Computed values

With PBE+D3(BJ), we obtain for AgSbBr₄ (P2/m) a lattice constant a of 6.242 Å, a b-axis length of 4.060 Å, a c of 7.128 Å, a ρ of 5.053 g/cm^3, a mean nearest-neighbor separation of 2.825 Å and a lattice angle β of the conventional cell of 91.94 °.
Calculations on the (110) surface of half-Heusler ScAuSn (F-43m) (11.3 Å film) with GGA-PBE (remark: doubtful: it includes the strain energy of another functional's geometry) yield a surface energy of 1.26 J m⁻².
Calculations on CsKTeCl₆ (F4̄3m) with GGA-PBE yield a formation energy per atom of -1.31 eV per atom.
Calculations on ordered In₀.₅Ga₀.₅N (P3m1) with PBE0@PBE yield a theoretical largest spacing between adjacent energy levels near the Fermi level of 1.968 eV and a theoretical occupied-unoccupied gap of 1.968 eV. In experiments on In0.5Ga0.5N (alloy, wurtzite, P63mc), the band gap is 1.75 eV (film, 295 K, optical absorption).
Calculations on the (100) surface plane of sodium manganese phosphide (NaMnP) (P4/nmm) (slab thickness = 5.6 Å) with GGA-PBE yield a magnetic moment per atom of 0.79 μB per atom.
Calculations on the (100) surface plane of magnesium zinc oxide (Mg₂ZnO₃) (P2₁/m) (slab thickness = 15.3 Å) with r²SCAN yield a work function Φ of 5.23 eV.
With GGA-PBE, we obtain for the (010) surface of TiW4 (Fmmm) (4.5 Å film) an average DOS within approximately ±0.2 eV of the Fermi level of 1.530 states/eV per atom.
With PBE+D3, we obtain for the (100) surface of CeCu2SiGe (I4mm) (4.1 Å film) (remark: doubtful: it includes the strain energy of another functional's geometry) a surface energy of 1.83 J m⁻².
With GGA-PBEsol, we obtain for SnSiO4 (C2221) a ρ of 3.592 g/cm^3, a mean nearest-neighbor separation of 1.688 Å, a b-axis length of 7.233 Å, a c of 7.475 Å and an average distance from Sn to its 4 nearest neighbors of 1.945 Å.
With RPBE, we obtain for the (001) surface of LaNiBN (P4/nmm) (7.5 Å film) (remark: doubtful: it includes the strain energy of another functional's geometry) a surface energy of 0.66 J m⁻².
With DFT-LDA, we obtain for neutral Te on the Sn site (next to 6 S) in ordered SnS₁.₅Te₀.₅ (P3m1) (24-atom simulation cell, with respect to the elemental phases) a formation energy E_f of 1.50 eV.
With SevenNet-0 (machine-learned potential), we obtain for CoAuSi2 (Pmc21) a cell volume per atom of 14.3 A^3/atom.
With GGA-PBEsol, we obtain for Cd₄SSeTe₂ (Pmm2) a compression modulus of 48 GPa.
With DFT-LDA, we obtain for a freestanding sheet of Hf₂ZrS₃Se₃ (Cm) (1-layer) an electron affinity χ of 5.43 eV.
With r²SCAN, we obtain for a neutral Pb vacancy (site 1 of 2) in lead zirconium titanium oxide (Pb₂ZrTiO₆) (P4mm) (30-atom simulation cell, with respect to the elemental phases) (remark: doubtful: it includes the strain energy of another functional's geometry) a formation energy E_f of 4.87 eV.
Calculations on neutral Sb on the As site in ordered InSb₀.₅As₀.₅ (P4̄m2) (32-atom simulation cell, with respect to the elemental phases) with r²SCAN yield a formation energy E_f of 0.30 eV.